Computed values

Q: What does HSE06 give for KAgZn$_3$S$_2$O$_2$ in Cm?
A: The formation energy from the elements is -0.94 eV/atom.

Q: What does rSCAN give for IrRh$_3$ intermetallic in P-6m2 (remark: doubtful: it includes the strain energy of another functional's geometry)?
A: The formation energy from the elements is 0.04 eV/atom.

Task: estimate the r2SCAN result for the titanium nitride Ti$_2$N in P6$_3$/mmc.
Answer: formation energy from the elements -1.02 eV/atom
Measurements on Ti2N (P42/mnm) find a formation enthalpy of -397.4 kJ/mol, or -1.373 eV/atom (handbook value quoted as experimental).

Q: What does r²SCAN+D3(BJ)-ATM give for BaLaN in P4/nmm?
A: The formation energy from the elements is -0.89 eV/atom.

Q: What does LDA give for the indium vanadium oxide InVO$_4$ in I4$_1$/a?
A: The formation energy from the elements is -2.27 eV/atom.

Task: estimate the PBEsol result for the sodium lithium gallium selenide NaLiGa$_2$Se$_4$ in I-4.
Answer: formation energy from the elements -0.84 eV/atom

Q: What does PBEsol give for TiNi2Si in P63/mmc?
A: The formation energy from the elements is -0.75 eV/atom.

Task: estimate the PBEsol+D3 result for MgGeN$_2$ in R-3m (remark: doubtful: it includes the strain energy of another functional's geometry).
Answer: formation energy from the elements -0.61 eV/atom